First-principles data

Formula	Symmetry	System	Theory	Remark	Result	experiment
RbSnH	Ama2, no. 40	on the lattice of KSnH	PET-OMAD-S (machine-learned potential)	-	lowest Γ-point phonon frequency excluding acoustic modes (imaginary reported as negative) 52.28 cm-1	-
NbWRuC₃	Cm, no. 8	-	PBEsol	without LO-TO splitting	highest Γ-point phonon frequency 684 cm-1	-
h-W₂N₃	-	-	vdW-DF-cx	-	average volume per atom 11.2 A^3/atom	-
TiV₂Mn₃	P4/mmm, no. 123	on the lattice of TiNb2Mn3	PBEsol	doubtful	lowest Γ-point phonon frequency excluding acoustic modes (imaginary reported as negative) 97.74 cm-1	-
InGa₂NSb₂	Cm, no. 8	-	LAK	-	density of states N(E) averaged over approximately E_F ± 0.2 eV 0.135 states/eV per atom	-
CsKRbIrH₆	F4̄3m, no. 216	-	r2SCAN	-	highest zone-center phonon frequency of the computed cell 2070 cm-1	-
Sc8S5O7	C2	-	r2SCAN	-	ρ 3.236 g/cm3; mean nearest-neighbor separation 2.177 Å; unit cell dimension a 9.798 Å; cell parameter along the b axis 6.689 Å; cell parameter along the c axis 10.64 Å; angle β between the conventional lattice vectors a and c 111.5 deg	-
α-Sr₂VO₄	-	-	MACE-MPA-0 (machine-learned potential)	-	average volume per atom 13.7 A^3/atom	volume = 13.22 Å³/atom (diffraction)
BaLaHf₂O₆	P4/mmm, no. 123	-	vdW-DF-cx	doubtful: it includes the strain energy of another functional's geometry	formation energy per atom -3.55 eV per atom	-
AuBiOTe	Cmme, no. 67	at 4.5 GPa	PET-MAD-S 1.6 (machine-learned potential)	-	lowest Γ-point phonon frequency excluding acoustic modes (imaginary reported as negative) 25.68 cm-1	-
BaTiAs₂	P6₃/mmc, no. 194	+1.2% biaxial strain in the (0001) plane	HISS	-	average volume per atom 24.7 A^3/atom	-
BiNbO₄	C2/c, no. 15	-	r2SCAN	-	calculated bandgap energy 2.94 eV	BiNbO4 (phase not stated): band gap = 2.6 eV
Li₅InF₈	I4̄m2, no. 119	-	HISS	-	calculated smallest direct gap 9.258 eV; hole conductivity effective mass (directional harmonic mean) 3.344 m₀	-
BaS₂O₆	R3, no. 146	-	SevenNet-0+D3(BJ) (machine-learned potential)	-	average volume per atom 19.0 A^3/atom	-
Mg₂PdAuAl	C2/c, no. 15	-	r2SCAN	-	density of states N(E) averaged over approximately E_F ± 0.4 eV 0.331 states/eV per atom; highest zone-center phonon frequency of the computed cell 378.8 cm-1	-
CdCN2	R-3m	+0.8% biaxial strain in the (11-20) plane	DD-RSH-CAM	-	calculated bandgap energy 4.36 eV	-
La₂HfZrO₇	Cm, no. 8	-	PBEsol	-	average volume per atom 17.8 A^3/atom	-
H-LaBO₃	P2₁/m, no. 11	-	HSE06	-	calculated bandgap energy 6.33 eV	-
LiRuBi₂O₆	R3, no. 146	-	rVV10	not the ground state	average volume per atom 13.0 A^3/atom	-
RbCrS₂	R3m, no. 160	+2% biaxial strain in the (10-10) plane	r2SCAN	-	maximum spin magnetic moment on a single atom 2.993 Bohr magnetons; E(ε) − E(0) 6.524 meV atom⁻¹; mean in-plane stress σ_∥ (positive = tensile) 2.347 GPa	-
Zr3BN	R-3	-	PBEsol	-	bulk elastic modulus 172 GPa	-
CdHgSnGeAs4	I-4	-	LAK	-	calculated bandgap energy 0.00 eV	-
Sb₂AsS₂	C2/m, no. 12	-	r2SCAN+D3(BJ)	without LO-TO splitting	highest Γ-point phonon frequency 330 cm-1	-
MgVGe	P4/nmm, no. 129	-	PBEsol	-	average volume per atom 16.4 A^3/atom	-
ordered Na₁.₅Li₀.₅O	P4̄m2, no. 115	-	HSE06	-	ρ 2.362 g/cm3; mean nearest-neighbor separation 2.295 Å; unit cell dimension a 3.773 Å; cell parameter along the c axis 5.331 Å; O-site bond length averaged over the 8 nearest neighbours 2.311 Å	-
MgZnTe2	P-4m2	-	LAK	doubtful: it includes the strain energy of another functional's geometry	formation energy per atom -0.78 eV per atom	-
CsNa₄CuO₂Se	P4/mmm, no. 123	-	mBEEF	-	m_e* 0.68 m₀	-
TaVMoIr	F-43m	-	HSE06	-	formation energy per atom -0.43 eV per atom	-
ordered Mg₀.₂₅Zn₀.₇₅O	P4̄3m, no. 215	at 6 GPa	HSE06+BSE	-	n at 589 nm including e–h interaction 2.094	-
HfTi2Fe3Al6	Imm2	-	HSE06	-	calculated bandgap energy 0.97 eV	-
LiAg3TiSe4	P-43m	-	SevenNet-l3i5+D3(BJ) (machine-learned potential)	without LO-TO splitting	highest Γ-point phonon frequency 264 cm-1	-
NaAgGe₂H₆	Pm, no. 6	-	r2SCAN	-	average volume per atom 14.3 A^3/atom	-